| formula | space group | case | measured | functional | remark | result |
|---|---|---|---|---|---|---|
| Ca3FeNb2O9 | P-3m1, No. 164 | - | - | vdW-DF | doubtful: it includes the strain energy of another functional's geometry | formation energy -2.92 eV per atom |
| AgCuAl2S2Te2 | C2, No. 5 | - | - | DFT (LDA) | - | volume 23.0 Å³ per atom |
| zinc-blende GaN | F-43m, No. 216 | under biaxial strain of +2% in the (110) plane | unstrained GaN (P63mc): volume = 11.52 Å³/atom (diffraction) | optB88-vdW | - | volume 12.1 Å³ per atom |
| C40 TiSi2 | - | - | - | optB88-vdW | - | density of states within about 0.2 eV of the Fermi level 0.437 states/eV per atom |